First-principles data

With DFT-PBEsol, we obtain for Au3 In2 Pd2 Si3 (P2/m) a formation energy of -0.19 eV per atom. With PBEsol+D3(BJ), we obtain for zinc-blende AlAs (F-43m) a calculated smallest direct gap of 2.253 eV. Experimentally, it has a smallest direct gap of 3.13 eV (Γ point). With DFT-PBE, we obtain for Pt3Fe (P4/mmm) (+2.4% biaxial strain in the (001) plane) a lattice constant a of 4.012 Å, a lattice constant c of 3.762 Å, a density of 17.58 g/cm³, a mean distance to the nearest neighbour of 2.750 Å, a shortest distance from Pt to its first shell of neighbours of 2.750 Å and a longest distance from Pt to its first shell of neighbours of 2.837 Å. In experiments on unstrained Pt3Fe (isoferroplatinum, Pm-3m), the density is 18.42 g/cm³ (calculated from X-ray cell). With DFT-PBE, we obtain for In2BAlN4 (I-4) a formation energy of -0.37 eV per atom. Calculations on GaTe (gallium(II) telluride) (P6_3mc) with PBE+D4 (remark: doubtful: the gap is so narrow that the bands may be crossed or inverted) yield a calculated band gap of 0.05 eV. When GaTe (monoclinic layered, C2/m) is measured, the band gap is 1.66 eV (photoluminescence). Calculations on Hf1 N1 W1 (Cm) (shear strain of +3.38% between the [100] and [001] directions) with r2SCAN+rVV10 yield a density of states within about 0.2 eV of the Fermi level of 0.315 states/eV per atom. Calculations on Au2 P2 Si1 (Cmcm) (under 1.5 GPa) with DFT-r2SCAN yield a volume of 19.4 Å³ per atom. Calculations on Co1 Ni1 Si2 Ta1 (I-4m2) (fixed HfCoNiSi2 cell) with DFT-PBEsol yield a net magnetic moment of 0.16 μB per atom. With DFT-PBEsol, we obtain for ζ′-Au5Sn (+1.6% (10-10) biaxial strain, out-of-plane dimension fixed) a density of states within about 0.2 eV of the Fermi level of 0.278 states/eV per atom and a mean in-plane stress, positive in tension of 4.447 GPa. Calculations on ZrPbSi2O8 (Imm2) (at 5 GPa) with DFT-PBEsol yield a hole mass (harmonic mean over directions) of 1.647 m_e. Calculations on SiC7 (P-43m) with GW (G₀W₀@PBE) yield a calculated smallest direct gap of 3.997 eV. With rev-vdW-DF2, we obtain for Mo3WTe8 (Imm2) (-1% biaxial strain in the (010) plane) (remark: doubtful) a mean electron effective mass of 0.45 electron masses.